Calculated properties

Measurements on unstrained GaN (P63mc) find a band gap of 3.4 eV (bulk). gallium nitride (GaN) (+0.75% biaxial strain in the (0001) plane) was studied in PBE0@PBE, where its calculated direct gap Eg,dir equals 3.491 eV. A 2D form of Se1 Te1 V1 was studied in HSE03, where its total magnetic moment per atom equals 0.33 μ_B/atom. Within DFT (PBE), tetragonal Nb2 O10 P1 Ta1 (space group No. 99) (on the lattice of TaNb2VO10) (remark: doubtful: the gap is so narrow that the bands may be inverted) is found to have a directionally averaged hole effective mass (harmonic mean) of 1.565 m_0. cubic rubidium bismuth chloride (Rb3BiCl6) (space group No. 225) was studied in HSE06@PBE, where its calculated energy band gap equals 4.91 eV. Within r2SCAN meta-GGA, monoclinic Ge1 S6 Si1 Sn1 (space group No. 9) is found to have an average electron effective mass of 0.63 m_0. In experiments on Al0.4Ga0.6Sb (alloy, F-43m), the band gap is 1.16 eV (300 K, cast ingot, p-type 8.6e17 to 2.8e18 cm-3, optical). Within PBE0, rhombohedral gallium aluminum antimonide (Ga3Al2Sb5) (space group No. 160) is found to have a calculated energy band gap of 1.29 eV. As measured, unstrained LiAlO2 (R-3m) has a = 2.8, c = 14.216 Å (powder, X-ray diffraction). As measured, unstrained LiAlO2 (α, R-3m) has a density of 3.4 g/cm³ (theoretical density). Within DFT (PBEsol), alpha-LiAlO2 (space group No. 166) (+2.4% biaxial strain in the (0001) plane) is found to have a lattice constant a of 2.870 Å, a c of 14.10 Å, a D_calc of 3.263 g/cm3, a mean nearest-neighbour distance of 1.988 Å, a shortest O nearest-neighbour distance of 1.940 Å and a maximum first-shell O–neighbour separation r_max of 2.132 Å. monoclinic P2 Pb2 S7 (space group No. 5) (+1% uniaxial strain along [001]) was studied in DFT (PBE) (remark: doubtful: it relaxed to a cell whose proportions differ from the given one's by over 8%), where its mean atomic volume equals 27.3 Å³/atom. Within PBE+D3(BJ), I-AuBr (space group I41/amd) (+2% biaxial strain in the (110) plane, other dimensions held) is found to have a direction-averaged optical dielectric constant of 5.308. In4Se3S (space group P3m1) was studied in r²SCAN+D3(BJ), where its calculated energy band gap equals 0.85 eV. As measured, unstrained MgO (rocksalt, Fm-3m) has a highest zone-centre phonon of 396.5 cm⁻¹ (single crystal, 295 K, infrared reflectance). wurtzite MgO (+1.5% biaxial strain in the (11-20) plane) was studied in vdW-DF (remark: without LO-TO splitting), where its ω_max(Γ) equals 515 cm-1. Within DFT (PBE), Mg2Ag3In3 (space group P-6m2) (-1.2% biaxial strain in the (0001) plane) is found to have a (0001) out-of-plane strain of 1.226 %.